Simulation summary

rock-salt GaTe in Fm-3m, +4.5% shear strain between [001] and [110]; HISS (remark: without LO-TO splitting); highest zone-center phonon frequency 70 cm⁻¹ [measured: unstrained GaTe (C2/m): highest zone-centre phonon = 284 cm⁻¹ (Raman scattering)]
ZnLi₂Si in F4̄3m, #216; B3PW91; calculated band gap 1.04 eV
CsCl-type ruthenium monosilicide in Pm3̄m, #221; rev-vdW-DF2 (remark: without LO-TO splitting); highest zone-center phonon frequency 220 cm⁻¹
SrBa3S4 in R-3m; PBEsol; lowest optical phonon at the zone centre (negative if imaginary) 55.81 cm⁻¹; mean electronic relative permittivity 4.983; long-wavelength refractive index (mean over directions) 2.232; birefringence (extraordinary less ordinary index) 0.003
FeIrSrGe₂ in F222, #22; PBEsol (remark: doubtful: it relaxed to a cell whose proportions differ from the given one's by over 8%); density of states within about 0.4 eV of the Fermi level 0.678 states/eV per atom; spin polarisation near the Fermi level -37.43 %; highest zone-centre vibration of the computed cell 277.4 cm⁻¹; largest spin moment on one atom 0.723 μB
Mn2FeGa in P4/mmm; PBEsol; bulk modulus 188 GPa
PtLa₂S in R3̄m, #166; PBEsol (remark: without LO-TO splitting); highest zone-center phonon frequency 220 cm⁻¹
Nb₂WTaC₄ in P3m1, #156; PET-OMat-S (machine-learned potential); shear modulus (Hill average) 136.8 GPa; Young's modulus (Hill average) 355.3 GPa; elastic constant C11 494.2 GPa; elastic constant C12 187.6 GPa; elastic constant C13 159.9 GPa; elastic constant C33 661.5 GPa
W₄VTa₃ in P4/mmm, #123; HSE06; calculated band gap 0.00 eV
SrBaNa₂As₂ in P4̄m2, #115; r2SCAN+D3(BJ); hole mass (harmonic mean over directions) 1.141 m_e
Sc₄P₃Se in Pm3̄m, #221; TPSS; density of states within about 0.2 eV of the Fermi level 0.206 states/eV per atom
Li₂KSeCl in I4mm, #107; HSE06; calculated smallest direct gap 3.848 eV
PtPd₂Mn in P4/mmm, #123; HISS; calculated band gap 0.00 eV
GaAl5Sb6 in P3m1; PBEsol; volume 29.1 Å³ per atom
CaSrSSe in R3m, #160; r2SCAN (remark: without LO-TO splitting); highest zone-center phonon frequency 235 cm⁻¹
CuRhZr₄ in Cmmm, #65; rMS-RPBEl; density of states within about 0.2 eV of the Fermi level 0.567 states/eV per atom
Ni₃Ir₂Co₄ in C2/m, #12; PBEsol+SOC (remark: doubtful: it includes the strain energy of another functional's geometry); energy of mixing from Ir2Ni and Co2Ni in the P-3m1 structure 24.82 meV/atom
PtRu in P4/nmm, #129; SevenNet-0 (machine-learned potential); lowest optical phonon at the zone centre (negative if imaginary) 63.52 cm⁻¹
tin telluride in P6₃mc, #186; HSE06; density of states within about 0.2 eV of the Fermi level 0.040 states/eV per atom
SrCa3Te2S2 in Cmmm; HSE06; calculated band gap 2.72 eV
Ga₃Tl₃SeS₂Te₃ in P1, #1, pressure: 2 GPa; rVV10; lattice constant a 6.199 Å; lattice constant b 6.435 Å; lattice constant c 8.750 Å; density 6.980 g/cm³; mean distance to the nearest neighbour 2.557 Å; shortest distance from S to its first shell of neighbours 2.276 Å
GeSi₂ in I4̄m2, #119, -2.4% uniaxial deformation along [001]; r2SCAN; calculated smallest direct gap 0.466 eV
GaCuBeSe₃ in Cm, #8; revPBE0+SOC; lowest optical phonon at the zone centre (negative if imaginary) 70.06 cm⁻¹
PbTe₃ in P4/mmm, #123; SevenNet-0 (machine-learned potential) (remark: without LO-TO splitting); highest zone-center phonon frequency 79 cm⁻¹